Simulation summary

Crystal; Space group; Functional; Computed band gap [eV]; expt.
Tl3VSe4; I-43m; HSE06 with spin-orbit coupling; 2.23; -
ZnWO4; P2/c; hybrid DFT (HSE06); 4.40; -
BaPb3Cl8; Pm; hybrid DFT (HSE06); 4.64; -
Bi(HF2)3; Pm-3; hybrid DFT (HSE06); 6.64; -
LiGeF3; P63mc; DFT (PBE); 5.03; -
InSiHS; Pmn21; DD-RSH-CAM with spin-orbit coupling; 1.93; -
SiS2; P21/c; hybrid DFT (HSE06); 4.08; -
wurtz-stannite Li2CdGeS4; -; G0W0 with spin-orbit coupling; 4.08; optical gap 3.1 eV (at an unstated temperature, by diffuse reflectance)
CaGaBr3; R-3; hybrid DFT (HSE06); 4.10; -
ThNiSi; I41md; r2SCAN+rVV10; 0.00; -
NaN3; R-3m; DD-r2SCANH; 7.81; -
ThIr3B2; P6/mmm; DFT (r2SCAN); 0.00; band gap 0 eV (a metal, no gap)